compound  space group  observed  method  theoretical band gap Eg [eV]
Rb3MoO4F  R3m  -  DD-r2SCANH with spin-orbit coupling  8.69
trigonal Tl4Nb2O7  P-3m1, trigonal  -  G0W0 with spin-orbit coupling  3.87
defect chalcopyrite zinc thiogallate  I-4, tetragonal  -  r2SCAN+rVV10  2.95
Ga2Te5  I4/m  Ga2Te5 (I4/m): smallest direct gap 1.36 eV (film, optical absorption corrected for scattering)  HSE06  1.52